Calculated properties

Li2Si3O7 in Pbcm; HSE06; electronic dielectric constant 2.32; optical index n 1.52; linear birefringence 0.012; normal-incidence reflectivity from ε_∞ 0.043; electronic polarizability 10.4 Å³ per formula unit
CuFe2InSe4 in I-42m; r2SCAN+U and PBEsol+U; electronic dielectric constant 9.65; ε_ionic 2.55; optical index n 3.11; linear birefringence 0.126; normal-incidence reflectivity from ε_∞ 0.263; electronic polarizability 34.3 Å³ per formula unit
stannite-type MnCu2GeTe4; HSE06; electronic dielectric constant 10.3; optical index n 3.21; linear birefringence 0.186; normal-incidence reflectivity from ε_∞ 0.275; electronic polarizability 39.6 Å³ per formula unit
double perovskite WFeLaNaO6; r2SCAN+U and HSE06; electronic dielectric constant 4.50; ε_ionic 16.2; optical index n 2.12; linear birefringence 0.111; normal-incidence reflectivity from ε_∞ 0.129; electronic polarizability 15.8 Å³ per formula unit
anti-Ruddlesden-Popper Sr4P2O in I4/mmm; HSE06; electronic dielectric constant 6.16; optical index n 2.48; linear birefringence 0.081; normal-incidence reflectivity from ε_∞ 0.181; electronic polarizability 27.5 Å³ per formula unit
Cs2GeSe4 in C2/m; r2SCAN and r2SCAN+rVV10; electronic dielectric constant 4.26; ε_ionic 2.49; optical index n 2.06; linear birefringence 0.186; normal-incidence reflectivity from ε_∞ 0.121; electronic polarizability 31.0 Å³ per formula unit
Sr2GaAlS5 in Cmc21; r²SCAN; electronic dielectric constant 5.15; ε_ionic 8.97; optical index n 2.27; linear birefringence 0.082; normal-incidence reflectivity from ε_∞ 0.151; electronic polarizability 27.7 Å³ per formula unit
ZrPbTl2S4 in C2/c; r2SCAN and r2SCAN+rVV10; electronic dielectric constant 9.38; ε_ionic 25.5; optical index n 3.06; linear birefringence 0.090; normal-incidence reflectivity from ε_∞ 0.258; electronic polarizability 35.7 Å³ per formula unit
BeCsF3 in Pnma; HSE06; electronic dielectric constant 1.94; optical index n 1.39; linear birefringence 0.003; normal-incidence reflectivity from ε_∞ 0.027; electronic polarizability 5.19 Å³ per formula unit
MoMgO4 in C2/c; r2SCAN and r2SCAN+rVV10; electronic dielectric constant 3.84; ε_ionic 6.59; optical index n 1.96; linear birefringence 0.175; normal-incidence reflectivity from ε_∞ 0.105; electronic polarizability 8.09 Å³ per formula unit; vs experimental value: MoMgO4 (C2/m): refractive index = 1.83 (powder, at 589 nm, middle principal value, grain immersion in white light)
NbInMg2N4 in Pmn21; r²SCAN; electronic dielectric constant 5.45; ε_ionic 5.26; optical index n 2.33; linear birefringence 0.200; normal-incidence reflectivity from ε_∞ 0.160; electronic polarizability 15.6 Å³ per formula unit
RuCuSrO5 in C2/c; HSE06; electronic dielectric constant 46.4; optical index n 6.81; linear birefringence 7.238; normal-incidence reflectivity from ε_∞ 0.554; electronic polarizability 22.6 Å³ per formula unit
V2O3(OH)2 in C2/m; HSE06; electronic dielectric constant 4.96; optical index n 2.23; linear birefringence 0.624; normal-incidence reflectivity from ε_∞ 0.145; electronic polarizability 11.6 Å³ per formula unit
Nd3NS3 in Pnma; r²SCAN; electronic dielectric constant 6.63; ε_ionic 12.1; optical index n 2.57; linear birefringence 0.054; normal-incidence reflectivity from ε_∞ 0.194; electronic polarizability 25.4 Å³ per formula unit
Ag3Bi3ZrSe8 in R-3m; r2SCAN and r2SCAN+rVV10 (remark: has imaginary modes); electronic dielectric constant 16.5; optical index n 4.06; linear birefringence 0.809; normal-incidence reflectivity from ε_∞ 0.366; electronic polarizability 76.5 Å³ per formula unit; highest polar longitudinal optical phonon frequency 194 cm⁻¹
pyrochlore V2Lu2O7 in Fd-3m; PBEsol+U; electronic dielectric constant 7.19; ε_ionic 89.7; optical index n 2.68; linear birefringence 0.000; normal-incidence reflectivity from ε_∞ 0.209; electronic polarizability 19.4 Å³ per formula unit
Zn3GeF8 in Cm; HSE06; electronic dielectric constant 2.20; optical index n 1.48; linear birefringence 0.042; normal-incidence reflectivity from ε_∞ 0.038; electronic polarizability 12.5 Å³ per formula unit
VTi2O4 in Fdd2; HSE06; electronic dielectric constant 6.26; optical index n 2.50; linear birefringence 0.103; normal-incidence reflectivity from ε_∞ 0.184; electronic polarizability 11.3 Å³ per formula unit
PtSr2O3 in Immm; r²SCAN (remark: has imaginary modes); electronic dielectric constant 5.07; optical index n 2.25; linear birefringence 0.103; normal-incidence reflectivity from ε_∞ 0.148; electronic polarizability 12.6 Å³ per formula unit; highest polar longitudinal optical phonon frequency 762 cm⁻¹
La2ZnTi2O8 in P-4m2; HSE06; electronic dielectric constant 4.40; optical index n 2.10; linear birefringence 0.022; normal-incidence reflectivity from ε_∞ 0.126; electronic polarizability 21.9 Å³ per formula unit
Cs2LiNdB2O6 in Pbcm; HSE06; electronic dielectric constant 2.88; optical index n 1.70; linear birefringence 0.008; normal-incidence reflectivity from ε_∞ 0.067; electronic polarizability 17.1 Å³ per formula unit
cubic TlI; r2SCAN and r2SCAN+rVV10; electronic dielectric constant 6.47; ε_ionic 34.2; optical index n 2.54; linear birefringence 0.000; normal-incidence reflectivity from ε_∞ 0.190; electronic polarizability 11.3 Å³ per formula unit; vs experimental value: refractive index = 2.78 (CsCl type, at 589 nm, approximate); TlI (Cmcm): electronic permittivity = 7.7 (square of refractive index, labelled sodium D line)
TeS in P1; r2SCAN and r2SCAN+rVV10; electronic dielectric constant 11.8; ε_ionic 4.01; optical index n 3.44; linear birefringence 0.792; normal-incidence reflectivity from ε_∞ 0.302; electronic polarizability 10.7 Å³ per formula unit
CrCo2S4 in Imma; HSE06; electronic dielectric constant 9.65; optical index n 3.11; linear birefringence 0.145; normal-incidence reflectivity from ε_∞ 0.263; electronic polarizability 20.2 Å³ per formula unit
Cu3Ho2RbS5 in Cmcm; r²SCAN; electronic dielectric constant 7.00; ε_ionic 10.2; optical index n 2.65; linear birefringence 0.132; normal-incidence reflectivity from ε_∞ 0.204; electronic polarizability 35.5 Å³ per formula unit
Ca2Bi10O17 in P1; HSE06; electronic dielectric constant 5.11; optical index n 2.26; linear birefringence 0.192; normal-incidence reflectivity from ε_∞ 0.150; electronic polarizability 66.8 Å³ per formula unit
Ti3ZrCa4Si4O20 in P-1; HSE06; electronic dielectric constant 3.65; optical index n 1.91; linear birefringence 0.150; normal-incidence reflectivity from ε_∞ 0.098; electronic polarizability 42.3 Å³ per formula unit
WSrBa2O6 in C2/m; r²SCAN; electronic dielectric constant 4.10; ε_ionic 20.8; optical index n 2.03; linear birefringence 0.009; normal-incidence reflectivity from ε_∞ 0.115; electronic polarizability 19.2 Å³ per formula unit
HfS2 in P63/mmc; HSE06; electronic dielectric constant 6.12; optical index n 2.47; linear birefringence 0.765; normal-incidence reflectivity from ε_∞ 0.180; electronic polarizability 11.1 Å³ per formula unit; vs experimental value: HfS2 (CdI2 type, P-3m1): electronic permittivity = 6.2 (in the basal plane, 298 K, infrared reflectance); HfS2 (P-3m1): refractive index = 2.49
T′-phase CuLa2O4; PBEsol+U; electronic dielectric constant 7.42; ε_ionic 12.8; optical index n 2.72; linear birefringence 0.740; normal-incidence reflectivity from ε_∞ 0.214; electronic polarizability 16.0 Å³ per formula unit; vs experimental value: CuLa2O4 (Cmce): electronic permittivity = 5
PtAgAsS2 in Cmc21; r²SCAN; electronic dielectric constant 15.9; ε_ionic 3.30; optical index n 3.99; linear birefringence 0.380; normal-incidence reflectivity from ε_∞ 0.359; electronic polarizability 19.3 Å³ per formula unit
MoLa2O5 in I4/m; r2SCAN+U and HSE06 (remark: has imaginary modes); electronic dielectric constant 5.02; optical index n 2.24; linear birefringence 0.300; normal-incidence reflectivity from ε_∞ 0.147; electronic polarizability 16.7 Å³ per formula unit; highest polar longitudinal optical phonon frequency 715 cm⁻¹